According to revPBE, TiP-type zirconium monoarsenide has a volume of 20.8 Å³/atom. Experimentally, it has a volume of 20.16 Å³/atom (diffraction).
At the rev-vdW-DF2 level, Sc2Ge2Te5 in P-3m1 shows a volume of 28.5 Å³/atom.
At the r2SCANh level, the gold bismuth sulfide Au$_2$BiS$_3$ in P2$_1$/c shows a calculated smallest direct gap of 1.373 eV.
At the r2SCAN meta-GGA level, tetragonal HfNbO₄ in P-4m2 shows a density of states within about 0.2 eV of the Fermi level of 0.647 states/eV per atom.
According to PBE+D3(BJ), HfSnSe4 in P2/m has a volume of 25.2 Å³/atom.
According to CHGNet 0.3.0 (machine-learned potential), the lead iron niobium oxide Pb$_2$FeNbO$_6$ in P4/mmm (+2.4% biaxial strain in the (001) plane) (remark: not the ground state) has an energy relative to the unstrained cell of 11.18 meV/atom and a mean in-plane stress, positive in tension of 5.325 GPa.
At the r2SCAN meta-GGA level, Ba2YNbO6 in Fm-3m (+1% biaxial strain in the (111) plane, other dimensions held) shows a lowest optical phonon at the zone centre (negative if imaginary) of -71.11 cm⁻¹.
At the SevenNet-0 (machine-learned potential) level, Sn$_4$GePb$_7$ in Cm shows an energy of formation of 0.20 eV/atom.
According to DFT (PBE), an atomically thin sheet of ordered SnS$_{1.5}$Se$_{0.5}$ has a hole mass (harmonic mean over directions) of 0.479 m_e.
At the DFT (PBE) level, TlAlH4 in I4/mcm (+3% biaxial strain in the (001) plane) shows a volume of 12.6 Å³/atom.
According to DFT (PBE), NbWSiGe in Pmm2 has a density of states within about 0.2 eV of the Fermi level of 0.507 states/eV per atom.
According to DFT (PBEsol), the hafnium vanadium oxide HfVO$_4$ in P4/mmm has a net moment of 0.17 μB/atom.
At the PET-OMat-S (machine-learned potential) level, the tantalum tungsten carbide TaWC$_2$ in P-6m2 shows an energy of formation of -0.18 eV/atom.
At the SevenNet-l3i5 (machine-learned potential) level, the hafnium vanadium nitride HfVN$_2$ in P-6m2 shows a bulk modulus of 277 GPa.
At the DFT (PBE) level, the indium aluminum sulfide InAlS$_3$ in R3c shows a calculated band gap of 1.38 eV.
At the SevenNet-l3i5 (machine-learned potential) level, the Nb-Mn-Co-Cu compound NbMnCo$_3$Cu$_3$ in P-4m2 (remark: without LO-TO splitting) shows a top optical phonon of 242 cm-1.
At the r2SCAN meta-GGA level, Si5CGe4 in R3m (-2% uniaxial strain along [0001]) shows a mean transverse strain of 0.370 %.
At the DFT (PBEsol) level, Al$_4$Ti$_8$CN$_3$ in P-3m1 (+2% biaxial strain in the (0001) plane) shows a density of states within about 0.4 eV of the Fermi level of 0.455 states/eV per atom, an energy relative to the unstrained cell of 9.988 meV/atom and a mean in-plane stress, positive in tension of 6.088 GPa.
At the DFT (PBEsol) level, BAlN$_2$ in Cm shows a mean distance from the B site to its 4 nearest neighbours of 1.651 Å.
According to SCAN, face-centered cubic gold has a density of states within about 0.2 eV of the Fermi level of 0.275 states/eV per atom and a mean Fermi velocity of 13.96 10⁵ m/s.
According to DFT (PBEsol), TaSi$_3$C$_2$Ge$_2$ in Cm (remark: doubtful: it includes the strain energy of another functional's geometry) has an energy of formation of 0.08 eV/atom.
According to rev-vdW-DF2, h-BN in P63/mmc (at 1 GPa) has a calculated smallest direct gap of 3.405 eV. In experiments on BN (hexagonal (layered), P63/mmc), the smallest direct gap is 6.42 eV (film, 300 K, photocurrent excitation spectroscopy).
According to PET-OMAD-S (machine-learned potential), TaWCB in P-6m2 (remark: without LO-TO splitting) has a top optical phonon of 714 cm-1.
At the DFT (PBEsol) level, HfSiO$_4$ (hafnium(IV) silicate) in Cmmm (on the lattice of TiSiO4) shows a lowest optical phonon at the zone centre (negative if imaginary) of -81.16 cm⁻¹ and a mean electronic relative permittivity of 4.295. Measurements on unstrained HfSiO4 (phase not stated) find an electronic permittivity of 3.8.
According to PBE+U, Gd2CoNi2Si6 in P2/m has a lattice constant a of 6.940 Å, a lattice constant b of 3.717 Å, a lattice constant c of 6.945 Å and a β of the conventional cell of 95.90 °.
According to rev-vdW-DF2, ordered WSe$_{1.5}$Te$_{0.5}$ in P3m1 (-1% uniaxial strain along [11-20]) has a volume of 21.6 Å³/atom.
According to MACE-MPA-0 (machine-learned potential), NaLiLa2Sn4O12 in Pm has a volume of 13.1 Å³/atom.
According to SevenNet-l3i5 (machine-learned potential), the lead tin titanium oxide Pb$_2$SnTiO$_6$ in P4/mmm has a bulk modulus of 156 GPa.
According to PET-OMat-S (machine-learned potential), CaSrO2 in P4/mmm has a volume of 18.0 Å³/atom.
At the DFT (PBE) level, CuAu-I-type GaAs$_{0.5}$Sb$_{0.5}$ shows a lattice constant a of 4.229 Å, a lattice constant c of 5.978 Å, a density of 5.220 g/cm³, a mean distance to the nearest neighbour of 2.561 Å, a shortest distance from Sb to its first shell of neighbours of 2.650 Å and a longest distance from Sb to its first shell of neighbours of 2.650 Å.
According to DFT (PBEsol), B2 RuZr has a density of states within about 0.2 eV of the Fermi level of 0.297 states/eV per atom, a mean Fermi velocity of 6.351 10⁵ m/s, a shear modulus (Hill average) of 84.54 GPa, a Young's modulus (Hill average) of 222.2 GPa, an elastic constant C11 of 354.7 GPa and an elastic constant C12 of 121.4 GPa.
According to r2SCAN meta-GGA, gray tin (elemental tin) has a Poisson's ratio (Hill average) of 0.257, a Vickers hardness (empirical estimate) of 3.822 GPa, a longitudinal speed of sound in a polycrystal of 3.724 km/s, a transverse speed of sound in a polycrystal of 2.131 km/s and an elastic Debye temperature of 214.7 K. Measurements on it find a Debye temperature of 210 K (gray, calorimetric, low-temperature limit). Measurements on Sn (I41/amd) find a Poisson's ratio of 0.36, a longitudinal speed of sound of 3.32 km/s (polycrystal, 295 K) and a transverse speed of sound of 1594 m/s (293 K). Measurements on Sn (phase not stated) find a microindentation hardness of 7.1 kgf/mm² (projected-area hardness from both Knoop diagonals, 0.98 N load, high-purity metal, Knoop indenter).